Computed values

At the r2SCAN level, Pu2C2Br (C2/c) shows a sizes of spin moments (with spin-orbit coupling, Pu) of 4.09 μB.
According to HSE06, TlMnSnCl5 (C2/c) has a sizes of the largest moments within atomic spheres (Mn) of 4.35 μB.
At the r2SCAN level, orthorhombic AlNi2La2 (Immm) shows an absorption of a small sphere in water (400 to 700 nm) of 15 μm²/μm³ and an absorption of a small sphere in water (700 to 1350 nm) of 4.5 μm²/μm³.
According to r2SCAN, orthorhombic Rh2MoV5 (Amm2) has a site moments (Mo) of -0.23 μB.
According to r2SCAN, the 99Ru Mössbauer spectrum of Ba2RuRhGa6 (Immm) has an isomer shift against Ru metal (Ru) of -0.32 mm/s, a quadrupole coupling (Ru) of -0.37 mm/s, a field gradient Vzz (Ru) of -4.77 ×10²¹ V/m² and a field gradient's asymmetry (Ru) of 0.77.
According to r2SCAN, tetragonal GaFe19N5 (P4/m) has an electrons per atom (filled shells, N 2p) of 4.4 and a band centre from the Fermi level (filled shells, N 2p) of -6.94 eV.
According to r2SCAN, trigonal ZrTlNaF6 (P-31c) has a mean Bader basin volume (Na) of 8.3 Å³, a mean Bader basin volume (Tl) of 32.8 Å³, a mean Bader basin volume (Zr) of 9.9 Å³ and a mean Bader basin volume (F) of 18.2 Å³.
According to r2SCAN, Ba5SrCa2 (Pmc21) has a volume of 59 Å³/atom.
At the r2SCAN level, C15 NaPt2 (Fd-3m) shows a volume of 18 Å³/atom. Experiment gives it a volume of 17.45 Å³/atom (diffraction).
According to r2SCAN, hexagonal ZnTi4GeN2 (P-6m2) has a unscreened plasma energy of free electrons of 3.52 eV, a least unscreened plasma energy over polarisations of 1.74 eV, a lowest plasmon of 16.05 eV, a plasmonic quality −ε1/ε2 at 633 nm of 0.05, a sunlight absorbed by an opaque piece of 42 % and a daylight through a 10 nm film of 25 %.
According to r2SCAN, tetragonal AgCuSc (P4/nmm) has an electrons per atom (filled shells, Sc 3d) of 2.0, a band centre from the Fermi level (filled shells, Sc 3d) of -2.00 eV, an electrons per atom (filled shells, Cu 3d) of 9.7, a band centre from the Fermi level (filled shells, Cu 3d) of -3.22 eV, an electrons per atom (filled shells, Ag 4d) of 9.8 and a band centre from the Fermi level (filled shells, Ag 4d) of -5.29 eV.
According to r2SCAN+rVV10, monoclinic C17H15N3O3 (Cc) has a calculated least direct gap of 2.15 eV.
According to r2SCAN, orthorhombic ZrLaS3 (Cmcm) has a colour CIELAB (L*) of 49, a colour CIELAB (a*) of 7, a colour CIELAB (b*) of -14 and a colour CIELAB (C*) of 16.
At the r2SCAN level, Li3CmBi2 (P-3m1) shows a reflectance (450 nm) of 44 %, a reflectance (550 nm) of 41 %, a reflectance (633 nm) of 43 % and a reflectance (650 nm) of 43 %.
According to r2SCAN, orthorhombic Rh6ZrSc5 (Cmmm) has a wavelength (dip in reflectance) of 420 nm and a reflectance (dip in reflectance) of 30 %.
According to r2SCAN, monoclinic Ce6C2NCl3 (C2/m) has a nearest neighbours (Ce–N) of 2.53 Å, a nearest neighbours (Ce–C) of 2.56 Å and a nearest neighbours (Ce–Cl) of 3.07 Å.
According to r2SCAN, orthorhombic AgRhCa (Imma) has an interband ε2 (3 eV) of 9.9 and an interband ε2 (5 eV) of 3.9.
At the r2SCAN+U level, monoclinic RbWO8P2 (P21/c) shows a hole mass (along a) of 1.8 m_e.
At the r2SCAN level, Ca3Ni8In4 (P63mc) shows an interband ε2 (3 eV) of 9.3 and an interband ε2 (5 eV) of 4.7.
According to r2SCAN, ScIrZn4 (F-43m) has a bulk modulus of 148 GPa.
At the r2SCAN level, orthorhombic Sm4O4Se3 (Amm2) (remark: 4f levels left out) shows a gap slope with pressure of 13.8 meV/GPa, a calculated gap slope with log volume of -1.27 eV, a calculated least direct gap slope with log volume of -1.27 eV and a hydrostatic bulk modulus of 91.5 GPa.
According to r2SCAN, orthorhombic Ga2PtHf (Cmcm) has a mean Bader charge (Hf) of 1.66 e, a mean Bader charge (Pt) of -1.69 e and a mean Bader charge (Ga) of 0.02 e.
At the r2SCAN level, tetragonal AmOCl (P4/nmm) shows a reflectance (450 nm) of 15 %, a reflectance (550 nm) of 13 %, a reflectance (633 nm) of 12 % and a reflectance (650 nm) of 12 %.
At the r2SCAN level, tetragonal GaZnPdIr (P4mm) shows a colour CIELAB (L*) of 75, a colour CIELAB (a*) of 2, a colour CIELAB (b*) of 8 and a colour CIELAB (C*) of 8.